DFT results

At the RPBE level, the (101) surface of CuZn2AlS4 [I-42m] shows a RPBE E_ads(H₂O, molecular) of -0.63 eV.
At the r²SCAN+rVV10 level, Cs₂VSbSeS₄ [Pnma, no. 62] shows a volume per atom of 33.9 Å3/atom.
At the r²SCAN+rVV10 level, HfZr₂Se₂ [I4/mmm, no. 139] shows a volume per atom of 21.5 Å3/atom.
According to r2SCAN, Ga2SbP [I-42d] has a formation energy from the elements of -0.34 eV/atom.
At the r2SCAN level, AgCu₂PtO₄ [Pnnm, no. 58] shows a rigidity modulus of 31 GPa and an elastic modulus (E) of 86 GPa.
At the r2SCAN level, Nb₁₅TcC₁₆ [Im3̄m, no. 229] shows a volume per atom of 11.2 Å3/atom.
At the r2SCAN level, Na3BO3 [P63/m] shows a calculated density of 2.51 g/cm^3, an E_compound − E_competing phases of 30 meV atom⁻¹ and an atomization energy per atom of 4.68 eV/atom.
According to HSE06, Na₂LaNiAl₂₁O₃₅ [P1̄, no. 2] has a calculated band gap E_g of 4.99 eV.
According to r2SCAN, Mg11Zn4VS16 [I4/mmm] has a calculated density of 3.30 g/cm^3, an E_compound − E_competing phases of 92 meV atom⁻¹, an atomization energy per atom of 3.78 eV/atom and an electronic DOS g(E_F) of 0.08 per eV per atom.
At the r²SCAN+rVV10 level, the (001) surface plane of Ac₂O₃ [Pnma, no. 62] shows a γ_surf of 1.08 J/m².
At the G0W0@r²SCAN, before the exciton level, BiSiAsO5 [P-1] shows a calculated G0W0 band gap without excitonic effects of 6.10 eV.
At the r2SCAN level, InZr4N5 [R-3m] shows a calculated density of 6.69 g/cm^3, an E_compound − E_competing phases of 69 meV atom⁻¹, an atomization energy per atom of 6.50 eV/atom and an electronic DOS g(E_F) of 0.18 per eV per atom.
At the r²SCAN+rVV10 level, Ca₈MgCd₃As₄Te₆ [P3̄m1, no. 164] shows a formation energy from the elements of -1.43 eV/atom.
At the r²SCAN+rVV10 level, SbAs [P2₁3, no. 198] shows a volume per atom of 28.1 Å3/atom. Experimentally, SbAs (R-3m) has a volume of 25.35 Å³/atom (diffraction).
According to r2SCAN, the (103) surface plane of ThAl₂ [I4₁/amd, no. 141] has a WF of 4.11 eV.
According to r2SCAN, the (112̄3) surface plane of Ba₂Pt₃Ag₆Cd₈ [R3̄m, no. 166] has a γ_surf of 0.80 J/m².
At the r2SCAN level, Ni10Co5OsTe32 [C2/m] shows a bulk modulus of 40 GPa.
At the r²SCAN+rVV10 level, the (001) surface plane of AgCd₃InTeSe₄ [Cm, no. 8] shows a γ_surf of 0.51 J/m².
According to r²SCAN+rVV10, RaTiN2 [P21/c] has a volume per atom of 18.5 Å3/atom.
At the r2SCAN level, a neutral C vacancy defect in ZrTiC [F4̄3m, no. 216] shows a net moment change per monovacancy (ΔM_vac) of 0.00 μB.
At the r²SCAN+rVV10 level, the (100) surface plane of Li₂BeZnGa₂As₄ [P4̄m2, no. 115] shows a γ_surf of 0.77 J/m².
According to r2SCAN, the (0001) surface plane of MgSbTe₃ [R3m, no. 160] has a γ_surf of 0.02 J/m².
According to r²SCAN+rVV10, KLiZnGeP₄ [I4̄, no. 82] has a formation energy from the elements of -0.41 eV/atom.
At the r2SCAN level, WP₂ [Cmc2₁, no. 36] shows a formation energy from the elements of -0.40 eV/atom.